Computed values

W2MoS6, sheet, +2.4% uniaxial strain along a shortest lattice vector; PBE+rVV10L; electron affinity: 4.07 eV
SSe2Sn4Te (Pm, no. 6); rev-vdW-DF2; density: 5.851 g/cm³; mean distance to the nearest neighbour: 2.765 Å; lattice constant a: 4.581 Å; lattice constant b: 4.214 Å; lattice constant c: 11.65 Å; β of the conventional cell: 90.01 °
indium nitride; MACE-MPA-0+D3(BJ) (machine-learned potential); shear modulus (Hill average): 51.34 GPa; Young's modulus (Hill average): 134.9 GPa; elastic constant C11: 196.4 GPa; elastic constant C12: 97.34 GPa; elastic constant C13: 76.49 GPa; elastic constant C33: 191.9 GPa [observed: C12 104 GPa (298 K); InN (P63mc): C11 225 GPa (film, grazing-incidence inelastic x-ray scattering), C13 108 GPa (film, grazing-incidence inelastic x-ray scattering), C33 265 GPa (film, grazing-incidence inelastic x-ray scattering)]
PbSi2CGe2 (P3m1); PET-OMAD-S (machine-learned potential); formation energy: 0.32 eV per atom
GaAl7As4Sb4 (Cm), +1.5% biaxial strain in the (100) plane; MS2; computed smallest direct gap: 0.737 eV
SnGe3 (P-4m2), +1% biaxial strain in the (100) plane; DFT (LDA); computed band gap: 0.00 eV
YGaN2 (P-4m2); DFT (LDA); lowest optical phonon at the zone centre (negative if imaginary): 160.8 cm⁻¹
CuFeCl4, sheet; DFT (PBEsol); work function: 6.10 eV
CdO2Zn (P3m1, no. 156), (0001)-plane biaxial strain: +1%; DFT (PBEsol); volume: 14.1 Å³ per atom
AlAs6In5 (Cm, no. 8); DFT (PBEsol) (remark: doubtful: it includes the strain energy of another functional's geometry); formation energy: -0.22 eV per atom
Ga5In3S2Se6 (P3m1, no. 156), (0001)-plane biaxial strain: -1%; PET-OMAD-S+D3(BJ) (machine-learned potential); volume: 23.5 Å³ per atom
antifluorite K2PtCl6 (Fm-3m); DFT (PBE) (remark: without LO-TO splitting); highest zone-center phonon frequency: 328 cm⁻¹ [observed: highest zone-centre phonon 346 cm⁻¹ (cubic, powder, Raman and INS)]
PdPtSe4 (P2_1/c, no. 14), uniaxial [001] strain of -1.6%; DFT (PBEsol); longest distance from Se to its first shell of neighbours: 2.445 Å; mean transverse strain: 0.644 %
copper(I) tetrachloroaluminate (P2/m, no. 10), uniaxial [100] strain of +2.4%; PBE+D4 (remark: doubtful); hole mass (harmonic mean over directions): 4.570 m_e
Pt2S3Se3Sn (P3m1, no. 156); PET-OMat-S+D3(BJ) (machine-learned potential) (remark: doubtful: it relaxed to a cell whose proportions differ from the given one's by over 8%); shear modulus (Hill average): 35.53 GPa; Young's modulus (Hill average): 88.11 GPa; elastic constant C11: 162.7 GPa; elastic constant C12: 47.52 GPa; elastic constant C13: 31.05 GPa; elastic constant C33: 51.06 GPa
low quartz (silica), (0001)-plane biaxial strain: +2%; DFT (LDA); mean electronic relative permittivity: 2.410 [observed: unstrained SiO2 (α-quartz, P3121): electronic permittivity 2.4]
Cu2O4Si (I4_1/amd, no. 141), uniaxial [001] strain of -1.5%; DFT (PBEsol) (remark: doubtful); mean transverse strain: 0.225 %
Ca6O8Sn (Fm-3m, no. 225); HSE06@PBE; computed smallest direct gap: 4.976 eV
CNNb2 (Fd-3m, no. 227); DFT (PBEsol) (remark: doubtful); energy relative to the R-3m order: 3.786 meV/atom
Mg4CuGaO6 (P2/m), at 4 GPa; mBJ; computed smallest direct gap: 1.131 eV
Fe2MnNi2Pd3 (Pmmm, no. 47); DFT (PBEsol) (remark: not the ground state); net magnetic moment: 1.31 μB per atom
MgZn3Cl8 (Immm); DFT (PBEsol); volume: 20.8 Å³ per atom
alpha-silicon nitride, (0001)-plane biaxial strain: +1%; DFT (PBE); energy relative to the unstrained cell: 3.079 meV/atom; mean in-plane stress, positive in tension: 4.636 GPa
Hg3Zn3S5Se (P3m1), -1% biaxial strain in the (0001) plane; WC; volume: 23.0 Å³ per atom